First-principles data

Q: What does PBEsol give for an Al$_\text{Fe}$ center (next to 5 Co and 3 Fe) in rhombohedral Fe$_5$Co$_3$ (R$\bar{3}$m, no. 166) (1 out of 20)?
A: The substitutional energy is -1.05 eV.

Q: What does DD-r²SCANH give for triclinic Zn$_3$As$_2$O$_8$ (P$\bar{1}$, no. 2)?
A: The median photon energy of the optical transitions is 13.49 eV.

Q: What does r2SCAN give for a neutral Mo-on-Ga antisite in MoGaO4 (I41md) (36-atom cell, from the pure elements)?
A: The formation enthalpy is 0.18 eV.

Task: estimate the LDA result for a Sb$_\text{Te}$ center (site 2 of 8) in rhombohedral MgCd$_7$Te$_8$ (R3m, no. 160) (1 out of 24) (remark: doubtful: it includes the strain energy of another functional's geometry).
Answer: substitutional energy 1.54 eV

Q: What does LDA give for the (100) surface of tetragonal Ti$_2$IrSi$_2$ (P4/mbm, no. 127) (12.2 Å thick film)?
A: The electron work function is 4.41 eV.

Q: What does r2SCAN give for the (110) surface of monoclinic molybdenum diarsenide (MoAs$_2$) (C2/m, no. 12) (6.1 Å thick film)?
A: The mean nearest-neighbour (NN) spacing is 2.534 angstrom, the slab thickness between the outermost nuclei is 5.226 angstrom and the smallest interatomic separation is 2.514 angstrom.

Task: estimate the HSE06 result for tetragonal BaGa$_4$Al$_3$ (P4/mmm, no. 123).
Answer: ΔE$_f$ -0.24 eV per atom

Q: What does HSE06 give for a neutral H interstitial in Fr2PdH6 (Fm-3m) (36-atom cell)?
A: The largest displacement of a host atom is 0.001 angstrom.

Task: estimate the HSE06 result for a V$_\text{Ru}^{×}$ center (next to 4 Al, 1 Ta and 3 Ti) in trigonal TiTa$_2$Ru$_6$Al$_3$ (P$\bar{3}$m1, no. 164) (36-atom host supercell).
Answer: electronic density of states near the Fermi level (within about 0.4 eV) 0.244 states/eV per atom

Q: What does PBEsol+D3 give for a 2D form of monoclinic InSb$_3$STe$_5$ (Cm, no. 8) (1L)?
A: The computed E$_g$ is 0.33 eV.

Q: What does r2SCAN give for Co2PdNi4 (R3m)?
A: The net spin moment is 0.97 μB/atom.

Q: What does r²SCAN-L give for monoclinic Ta$_2$NbMo$_8$ (C2/m, no. 12)?
A: The electronic density of states near the Fermi level (within about 0.4 eV) is 0.537 states/eV per atom.

Task: estimate the HSE06 result for a V$_\text{Al}^{×}$ center (site 2 of 4) in orthorhombic InAl$_4$P$_4$As (Imm2, no. 44) (30-atom host supercell) (remark: doubtful: the moment doesn't fit the electron count, so bands are partly filled on this k-mesh).
Answer: computed largest eigenvalue gap in the neighborhood of the Fermi level 0.884 eV, computed highest occupied to lowest unoccupied eigenvalue gap 0.000 eV, M$_{tot}$ per cell 2.5 μB and maximum site-projected spin moment 0.314 μB

Q: What does LDA give for Mo2Ir3Pt3 (Pm)?
A: The mean atomic volume is 14.3 A^3/atom.

Task: estimate the r2SCAN result for the (010) surface of Ti6C5O (C2/m) (13.6 Å film).
Answer: electronic density of states near the Fermi level (within about 0.2 eV) 0.358 states/eV per atom

Task: estimate the r2SCAN result for the (10$\bar{1}$1) surface of rhombohedral Rh$_2$Co$_3$ (R$\bar{3}$m, no. 166) (6.7 Å thick film).
Answer: electron work function 4.53 eV

Q: What does r2SCAN give for the (010) surface of Au3In4Sb2 (Immm) (4.7 Å film)?
A: The electron work function is 4.50 eV.

Task: estimate the r²SCAN+SOC result for the (100) surface of tetragonal LaRhPdSbAs (P4/nmm, no. 129) (8.9 Å thick film) (remark: doubtful: it includes the strain energy of another functional's geometry).
Answer: surface energy γ 1.05 J/m^2

Task: estimate the r²SCAN+SOC result for a Sn$_\text{In}$ center (next to 2 As and 2 P) in triclinic In$_2$Ga$_4$P$_3$As$_3$ (P1, no. 1) (1 out of 4) (remark: doubtful: it includes the strain energy of another functional's geometry).
Answer: substitutional energy 1.27 eV

Task: estimate the PBEsol result for a Hf$_\text{Zr}$ center in tetragonal Zr$_4$CoAg (P4/mcc, no. 124) (1 out of 16).
Answer: substitutional energy 0.04 eV

Task: estimate the HSEsol result for the (010) surface of monoclinic CdSnAsSb (Cc, no. 9) (4.5 Å thick film).
Answer: computed direct gap E$_g$,dir 1.437 eV

Q: What does PBEsol give for the (110) surface of FeCo2Pt5Ni2 (P4/mmm) (5.7 Å film)?
A: The mean nearest-neighbour (NN) spacing is 2.577 angstrom, the slab thickness between the outermost nuclei is 3.748 angstrom and the smallest interatomic separation is 2.538 angstrom.

Q: What does r2SCAN give for a W$_\text{Sc}$ center in NiAs-type scandium monotelluride (1 out of 24)?
A: The electronic density of states near the Fermi level (within about 0.4 eV) is 0.754 states/eV per atom.

Q: What does HSE06+BSE give for ZrO2 (Pbcn)?
A: The binding energy of the first direct exciton is 0.611 eV, the energy of the first bright exciton is 5.368 eV and the refractive index n at 589 nm with electron-hole interaction is 2.185.
When ZrO2 (phase not stated) is measured, the refractive index is 2.2 (average index).

Task: estimate the r2SCAN result for a 2D form of WReSe$_4$.
Answer: electronic density of states near the Fermi level (within about 0.4 eV) 0.374 states/eV per atom

Task: estimate the vdW-DF2 result for the neutral point defect S_Se in ordered PbS0.25Se0.25Te0.5 (#6) (32-atom supercell, referenced to the pure elements) (remark: doubtful: it includes the strain energy of another functional's geometry).
Answer: formation enthalpy -0.29 eV

Task: estimate the PBEsol result for a (11$\bar{2}$0)-oriented slab of ScVB$_4$ (film thickness ~8 Å).
Answer: electronic density of states near the Fermi level (within about 0.2 eV) 0.354 states/eV per atom

Q: What does r2SCAN give for a neutral Al vacancy (next to 5 Ag and 7 Al) in Ag3Al5 (P2/m) (32-atom cell, Ag-rich)?
A: The formation enthalpy is 0.79 eV.

Task: estimate the r²SCAN+rVV10 result for Y2Sc2GaN5 (R-3m).
Answer: computed largest eigenvalue gap in the neighborhood of the Fermi level 0.706 eV and computed highest occupied to lowest unoccupied eigenvalue gap 0.706 eV

Q: What does HSE06 give for a Mn$_\text{Cu}$ center in monoclinic AgCu$_4$ (C2/m, no. 12) (1 out of 24)?
A: The electronic density of states near the Fermi level (within about 0.4 eV) is 0.222 states/eV per atom, the spin polarization near the Fermi level is -5.73 %, the M$_{tot}$ per cell is 4.553 μB and the maximum site-projected spin moment is 4.384 μB.

Task: estimate the PBEsol result for blossite (copper divanadate) (remark: not the ground state).
Answer: mean atomic volume 12.8 A^3/atom
In experiments on it, the volume is 12.71 Å³/atom (diffraction).

Q: What does PBEsol give for Tl substituting for In (4-fold site) in Ba2In2O5 (Ima2) (1 in 8)?
A: The substitutional energy is 2.00 eV.